Calculated properties

| Formula | Symmetry | System | Functional | Result | measured |
|---|---|---|---|---|---|
| CuSeTe(302) slab | P2_13 | - | r²SCAN+rVV10 | surface energy σ 0.43 J m-2 | - |
| As4Se4 | P21/c | - | r²SCAN+rVV10 | shear elastic modulus 8 GPa; Young's modulus (Y) 21 GPa | As4Se4 (amorphous): Young's modulus 12.96 GPa |
| barium palladium antimonide BaPd2Sb2 | I4/mmm | - | r²SCAN+rVV10 | net spin moment 0.00 μB/atom | - |
| terbium lead telluride Tb2PbTe | I4_1/amd | - | r²SCAN+rVV10 | ΔHf -1.24 eV per atom | - |
| GeIn2MgN4 | I-42m | As in an interstitial position | r²SCAN | excess volume of the cell with one added As atom over the pristine cell 24.2 Å3; change in total magnetization of the cell upon insertion of one As atom 0.00 μB | - |
| ZnTiN2 | Pna21 | - | the study of doping limits (r²SCAN, against HSE06's band edges) | p-type doping limit relative to the valence band maximum 1.55 eV; upper limit of the Fermi level under n-type doping, measured down from the CBM 0.91 eV | - |
| cesium lutetium cadmium selenide CsLuCdSe3 | Cmcm | - | HSE06 | calculated minimum direct energy gap 3.12 eV; calculated energy gap including spin-orbit interaction 2.99 eV | - |
| niobium germanide Nb3Ge2 | P6_3/mcm | - | r²SCAN | bulk modulus B 187 GPa | - |
| potassium metaantimonate | R-3 | - | r²SCAN+rVV10 | cell volume per atom 15.2 Å³ per atom | volume 15.11 Å³/atom (diffraction) |
| MgHf5N6 | C2/m | - | PBEsol | bulk modulus B 261 GPa | - |
| La-Al-Sn compound La2Al2Sn | P4/mbm | (201) surface plane | RPBE | DFT-RPBE adsorption energy E_ads of N -1.59 eV | - |
| ZrVSn | I4/mmm | (114) surface | r²SCAN | surface energy σ 1.59 J m-2 | - |